First-principles data

A substitutional S impurity at the P site (S_P) (6-fold site) in rhombohedral KZn₄P₃ (R3̄m) (1 in 12) was studied in HSE, where its calculated maximum gap around the Fermi energy equals 0.686 eV and its calculated E$_{gap}$ (HOMO-LUMO) equals 0.000 eV.
Within evGW0@r2SCAN, Bi substituting for Se in CuAl2AsSe2 (I-4m2) (1 in 10) (remark: doubtful) is found to have a calculated maximum gap around the Fermi energy of 0.627 eV.
Sulfur at the phosphorus position (SP) (site 4 of 8) in monoclinic Ga$_{5}$Al$_{3}$P$_{8}$ (Cm) (1 of 16 replaced) was studied in GGA-PBEsol, where its calculated maximum gap around the Fermi energy equals 1.148 eV and its calculated E$_{gap}$ (HOMO-LUMO) equals 0.000 eV.
Na substituting for Ga in delafossite CuGaO2 (R-3m) (25% Na) was studied in r²SCAN, where its calculated maximum gap around the Fermi energy equals 1.597 eV and its calculated E$_{gap}$ (HOMO-LUMO) equals 0.000 eV. Experimentally, undoped CuGaO2 (R-3m) has a band gap of 2.55 eV (powder, optical absorption).
Cd5HgSe4Te2 (Cm) was studied in HSE, where its calculated maximum gap around the Fermi energy equals 0.943 eV and its calculated E$_{gap}$ (HOMO-LUMO) equals 0.943 eV.
orthorhombic Tl$_{2}$Au$_{4}$S$_{3}$ (Pmmn) was studied in evGW0@r2SCAN, where its calculated maximum gap around the Fermi energy equals 1.489 eV and its calculated E$_{gap}$ (HOMO-LUMO) equals 1.489 eV. Experiment gives Tl2Au4S3 (phase not stated) a band gap of 1.63 eV (direct).
Silicon at the sulfur position (SiS) in 1T-HfS$_{2}$ (P$\bar{3}$m1) (1 of 18 replaced) was studied in DSH (remark: doubtful: the run may have ended in a false, metastable or unconverged electronic or spin state), where its calculated maximum gap around the Fermi energy equals 0.246 eV, its calculated E$_{gap}$ (HOMO-LUMO) equals 0.246 eV, its total spin moment per cell equals 4 μ_B and its largest on-site spin moment equals 0.656 μ_B. In experiments on undoped HfS2 (P-3m1), the band gap is 1.9 eV.
The neutral oxygen self-interstitial (O$_{i}$) in monoclinic SiP$_{2}$O$_{7}$ (P2$_{1}$/c) (periodic cell with 40 atoms) was studied in HISS, where its calculated maximum gap around the Fermi energy equals 8.446 eV and its calculated E$_{gap}$ (HOMO-LUMO) equals 8.446 eV.
Within LDA, a neutral gallium vacancy (VGa) (site 4 of 4) in monoclinic Ga$_{2}$AlP$_{3}$ (Cm) (periodic cell with 36 atoms) (remark: doubtful: the moment doesn't fit the electron count, so bands are partly filled on this k-mesh) is found to have a calculated maximum gap around the Fermi energy of 1.190 eV and a calculated E$_{gap}$ (HOMO-LUMO) of 0.000 eV.
Within HSE12s, a neutral oxygen vacancy (VO) (next to 1 Se) in monoclinic CaH$_{4}$SeO$_{6}$ (C2/c) (periodic cell with 24 atoms) is found to have a calculated maximum gap around the Fermi energy of 5.828 eV and a calculated E$_{gap}$ (HOMO-LUMO) of 5.828 eV.
Within GW (G0W0 from r2SCAN), Al2O3 (Pm) is found to have a calculated maximum gap around the Fermi energy of 7.248 eV and a calculated E$_{gap}$ (HOMO-LUMO) of 7.248 eV. Experiment gives Al2O3 (hR10, R-3c) a band gap of 8.7 eV (ceramic, >99% purity).
Within CAM-B3LYP, orthorhombic WMo$_{3}$Se$_{8}$ (Imm2) is found to have a calculated maximum gap around the Fermi energy of 3.494 eV and a calculated E$_{gap}$ (HOMO-LUMO) of 3.494 eV.
Within HISS, a neutral F vacancy (2-fold site) in TlAlF4 (C2/c) (24-atom cell) is found to have a calculated maximum gap around the Fermi energy of 3.587 eV, a calculated E$_{gap}$ (HOMO-LUMO) of 1.113 eV, a total spin moment per cell of 1 μ_B and a largest on-site spin moment of 0.033 μ_B.
Within HSE, magnesium at the manganese position (MgMn) in triclinic MnSnF$_{6}$ (P$\bar{1}$) (1 of 4 replaced) is found to have a calculated maximum gap around the Fermi energy of 4.096 eV, a calculated E$_{gap}$ (HOMO-LUMO) of 4.096 eV, a total spin moment per cell of 5 μ_B and a largest on-site spin moment of 4.468 μ_B.
Within PBE0, bromine at the chlorine position (BrCl) (site 2 of 2) in rhombohedral KInCl$_{3}$ (R3) (Br doping level: 16.7%) is found to have a calculated maximum gap around the Fermi energy of 3.765 eV and a calculated E$_{gap}$ (HOMO-LUMO) of 3.765 eV.
S substituting for Se (next to 3 Sb) in Sn2Sb2Se5 (P-3m1) (20% S) was studied in B3PW91, where its calculated maximum gap around the Fermi energy equals 0.992 eV and its calculated E$_{gap}$ (HOMO-LUMO) equals 0.992 eV.
Chlorine at the sulfur position (ClS) (site 1 of 2) in monoclinic Ag$_{2}$Al$_{2}$S$_{3}$Se (C2) (1 of 12 replaced) was studied in r2SCAN+rVV10, where its calculated maximum gap around the Fermi energy equals 2.012 eV and its calculated E$_{gap}$ (HOMO-LUMO) equals 0.000 eV.
Within r2SCAN+D4, trigonal In$_{7}$GaSe$_{8}$ (P3m1) is found to have a calculated maximum gap around the Fermi energy of 0.788 eV and a calculated E$_{gap}$ (HOMO-LUMO) of 0.788 eV.
Beryllium at the tin position (BeSn) in 4H-SnS$_{2}$ (1 of 8 replaced) was studied in evGW0@r2SCAN, where its calculated maximum gap around the Fermi energy equals 2.363 eV and its calculated E$_{gap}$ (HOMO-LUMO) equals 2.363 eV. Experimentally, undoped SnS2 (4-layer polytype, P63mc) has a band gap of 2.22 eV (optical absorption).
Within DD-RSH-CAM, cubic Na$_{3}$TeF (Pm$\bar{3}$m) is found to have a calculated maximum gap around the Fermi energy of 4.001 eV and a calculated E$_{gap}$ (HOMO-LUMO) of 4.001 eV.
6H-Ba$_{4}$Ta$_{2}$O$_{9}$ (P6$_{3}$/m) was studied in HSE, where its calculated maximum gap around the Fermi energy equals 5.615 eV and its calculated E$_{gap}$ (HOMO-LUMO) equals 5.615 eV.
Within LDA, phosphorus at the nitrogen position (PN) (site 6 of 6) in trigonal Sc$_{3}$GaAl$_{2}$N$_{6}$ (P3m1) (1 of 18 replaced) is found to have a calculated maximum gap around the Fermi energy of 2.372 eV and a calculated E$_{gap}$ (HOMO-LUMO) of 2.372 eV.
A neutral Zn vacancy (next to 2 Se and 2 Te) in Cd4Zn2Se5Te (Cm) (36-atom cell) was studied in GGA-PBEsol, where its calculated maximum gap around the Fermi energy equals 0.548 eV and its calculated E$_{gap}$ (HOMO-LUMO) equals 0.000 eV.
The neutral bromine self-interstitial (Br$_{i}$) in tetragonal Cs$_{2}$AuBr$_{7}$ (I4/mmm) (periodic cell with 30 atoms) was studied in r2SCAN+rVV10 (remark: doubtful: the cell, or its vacuum, may be too small for this result), where its calculated maximum gap around the Fermi energy equals 0.792 eV.